Computed values

Q: What does rev-vdW-DF2 give for rhombohedral Ag3Rb2FrAs2 (R-3m, rhombohedral)?
A: The calculated smallest direct gap is 1.261 eV.

Q: What does r2SCAN+SOC give for orthorhombic SnAgBa (Imm2, orthorhombic) (remark: doubtful: it includes the strain energy of another functional's geometry)?
A: The energy of formation is -0.59 eV/atom.

Q: What does r2SCAN+SOC give for BaPtZnIn (Cm)?
A: The volume is 26.6 Å³/atom.

Q: What does r2SCAN give for monoclinic Y4ZnSe7 (Cm, monoclinic)?
A: The mean electronic relative permittivity is 7.866 and the long-wavelength refractive index (mean over directions) is 2.805.

Task: estimate the vdW-DF2 result for Ba2SrSb2 (P-3m1).
Answer: lowest optical phonon at the zone centre (negative if imaginary) 54.63 cm⁻¹

Q: What does HSE06 give for Ba4AlGaTe8 (Pm)?
A: The volume is 37.2 Å³/atom.

Q: What does WC give for cubic PbMo3 (Pm-3n, cubic)?
A: The volume is 16.9 Å³/atom.

Task: estimate the LDA result for MgScYAl (F-43m) (remark: without LO-TO splitting).
Answer: top optical phonon 264 cm-1

Q: What does PBEsol give for monoclinic AgKCsSb (P21/m, monoclinic) (remark: doubtful)?
A: The static permittivity is 12.0.

Task: estimate the PET-OMat-S (machine-learned potential) result for orthorhombic Pb3O4 (Pbam, orthorhombic) (under biaxial strain of -0.75% in the (100) plane).
Answer: energy relative to the unstrained cell 0.730 meV/atom and mean in-plane stress, positive in tension -0.897 GPa

Task: estimate the r2SCAN result for tetragonal PtMoZrHf (P4mm, tetragonal).
Answer: phonon-limited resistivity at 300 K 19.0 μΩ cm

Q: What does vdW-DF-C09 give for Ti4ZnSiC2 (P-6m2)?
A: The density of states within about 0.2 eV of the Fermi level is 0.498 states/eV per atom.

Q: What does HSE06 give for MgZnO2 (P-4m2) (-3% biaxial strain in the (001) plane)?
A: The calculated band gap is 3.40 eV.
As measured, MgZnO2 (alloy, P63mc) has a band gap of 4.5 eV (film).

Task: estimate the HSE06 result for monoclinic Ti3VSi2Ge2 (Pm, monoclinic) (fixed ZrTi3Si2Ge2 cell).
Answer: density of states within about 0.2 eV of the Fermi level 0.457 states/eV per atom

Task: estimate the MACE-MPA-0 (machine-learned potential) result for rhombohedral CaBa4S5 (R-3m, rhombohedral).
Answer: bulk modulus 45 GPa

Task: estimate the GFN1-xTB (tight binding) result for 2H-NbSe2 (P63/mmc) (+3% biaxial strain in the (0001) plane).
Answer: calculated band gap 0.00 eV
Experiment gives unstrained NbSe2 (P63/mmc) a band gap of 0 eV (a metal, no gap).

Q: What does PBEsol give for cubic Al2Pd (Fm-3m, cubic) (under biaxial strain of +1.2% in the (001) plane)?
A: The volume is 17.2 Å³/atom.

Task: estimate the r2SCAN+D3(BJ) result for monoclinic BiRbO2 (C2/c, monoclinic).
Answer: volume 20.7 Å³/atom

Task: estimate the LDA result for orthorhombic BiYOS2 (Ima2, orthorhombic) (remark: doubtful: it includes the strain energy of another functional's geometry).
Answer: energy of formation -1.82 eV/atom

Task: estimate the SG4 result for MoPt2-type VPt2 (Immm) (remark: without LO-TO splitting).
Answer: top optical phonon 238 cm-1

Q: What does HSE06 give for orthorhombic GaPtYSc (Amm2, orthorhombic) (remark: without LO-TO splitting)?
A: The top optical phonon is 233 cm-1.

Q: What does LDA give for Ag2ZnSnTe4 (I-4) (+2.25% biaxial strain in the (001) plane)?
A: The energy relative to the unstrained cell is 4.689 meV/atom and the mean in-plane stress, positive in tension is 1.069 GPa.

Q: What does PBEsol give for triclinic B5P2AsBiSb (P1, triclinic)?
A: The volume is 14.5 Å³/atom.

Task: estimate the PBEsol result for cubic GaNi4Ge3 (Im-3m, cubic).
Answer: volume 12.3 Å³/atom

Q: What does PBEsol give for trigonal ZnHgMg4Te6 (P3m1, trigonal) (fixed Cd4HgZnTe6 cell)?
A: The lowest optical phonon at the zone centre (negative if imaginary) is 17.47 cm⁻¹.

Task: estimate the r2SCAN result for monoclinic TiAg3F7 (Cm, monoclinic) (fixed Ag3HfF7 cell) (remark: doubtful: two programs disagree under PBEsol).
Answer: mean distance to the nearest neighbour 2.059 Å

Task: estimate the r2SCAN result for tetragonal ZnRuY2 (P4/mmm, tetragonal).
Answer: resistivity times mean free path, ρλ (along c) 11.67 10⁻¹⁶ Ω m²

Q: What does PBEsol+D3 give for orthorhombic ZnCdMg2O4 (Pmmm, orthorhombic)?
A: The volume is 10.4 Å³/atom.

Q: What does PBEsol+U give for MgCd2ZnSe4 (Cm)?
A: The mean electron mass is 0.10 m_e.

Task: estimate the r2SCAN result for Heusler SnCo2Mn (uniaxial strain ∥ [110]: -1.5%).
Answer: density of states within about 0.2 eV of the Fermi level 0.419 states/eV per atom, mean Fermi velocity 4.956 10⁵ m/s, spin polarisation near the Fermi level 21.74 %, largest spin moment on one atom 3.449 μB, energy relative to the unstrained cell 2.248 meV/atom and uniaxial stress, positive in tension -3.673 GPa
As measured, unstrained SnCo2Mn (L2_1, Fm-3m) has an ordered moment of 4 μB (for Mn).

Q: What does DD-RSH-CAM give for 33R-SiC (under biaxial strain of +1.5% in the (0001) plane) (remark: doubtful: the result may have an error that comes from the set-up or the analysis)?
A: The calculated smallest direct gap is 5.369 eV.
Experiment gives unstrained SiC (3C, F-43m) a smallest direct gap of 6.0 eV (298 K).

Task: estimate the SevenNet-l3i5 (machine-learned potential) result for orthorhombic AuY (Cmcm, orthorhombic) (fixed YPd cell).
Answer: lowest optical phonon at the zone centre (negative if imaginary) 60.89 cm⁻¹